AuBrF (space group Ibam, No. 72) by r2SCAN+rVV10 => V/N 21 Å³/atom
Ba3WO9B2 (space group R3m, No. 160) by r²SCAN => V/N 14 Å³/atom
α-CdSO4 (space group Pmn21) by r²SCAN => V/N 12 Å³/atom; vs experiment: volume 12.12 Å³/atom (diffraction)
Nb3B4 (space group Immm, No. 71) by r²SCAN => V/N 10 Å³/atom; vs experiment: volume 10.97 Å³/atom (diffraction)